Calculated properties

LDA gives a (112̄0)-oriented GaScMgO₄ surface in No. 160 (film thickness 4.9 Å) (remark: doubtful: it includes the strain energy of another functional's geometry) a surface energy per unit area of 1.54 J/m2.
PET-OMat-S (machine-learned potential) gives NiPt₃Si₄ in No. 6 an incompressibility of 170 GPa.
HSE06@PBE predicts that a sheet of InTe in P63/mmc (1 layer) has an E_vac − E_VBM of 5.80 eV.
GGA-PBEsol predicts that a (010)-oriented HgP₄ surface in No. 14 (film thickness 7.8 Å) has a theoretical direct gap Eg,dir of 0.525 eV.
GGA-PBEsol predicts that Ga4AlP4As in R3m has an incompressibility of 82 GPa.
GGA-PBEsol predicts that a (110)-oriented B3 aluminum monophosphide surface (film thickness 7.7 Å) has a mean NN distance of 2.334 Å, a z_max − z_min of the slab's atomic positions of 6.201 Å and a separation of the closest pair of atoms of 2.326 Å.
GGA-PBEsol gives a (100)-oriented SnGe₄Si surface in No. 44 (8.2 Å thick hydrogen-passivated film) a theoretical band gap Eg of 0.72 eV.
GGA-PBEsol gives a (110)-oriented Al₂CuCo surface in No. 123 (film thickness 4.0 Å) a surface energy per unit area of 1.84 J/m2.
HSE06@PBE gives a free-standing 2D crystal of WSeTe in No. 164 (layer count 4) a theoretical direct gap Eg,dir of 1.737 eV.
r²SCAN predicts that Sn₂NbS₄Se₂ in No. 156 has a density of states within about 0.4 eV of the Fermi energy of 0.232 states/eV per atom.
GGA-PBE gives a (001)-oriented NbHf₂N₃ surface in No. 71 (film thickness 4.7 Å) a vacuum work function of 3.22 eV.
GGA-PBEsol gives In₅AgSe₈ in No. 111 a lattice constant a of 5.785 Å and a cell parameter along the c axis of 11.66 Å. Experimentally, In5AgSe8 (P-42m) has a = 5.793, c = 11.622 Å (diffraction).